Computed values

CePrF₆ (P321, #150); HSE06 (remark: 4f levels left out); calculated Eg: 4.80 eV
BaAg₂SiS₄ (I4̄2m, #121); DD-r2SCANH with spin-orbit coupling; calculated Eg: 2.54 eV; vs experiment: band gap = 2.32 eV (powder, diffuse reflectance)
B2 TlCl; an optimally tuned hybrid with spin-orbit coupling; calculated Eg: 2.87 eV; vs experiment: band gap = 3.2 eV (cubic)
SrSc2Se4 (P2/m), no spin; HSEsol; calculated Eg: 1.48 eV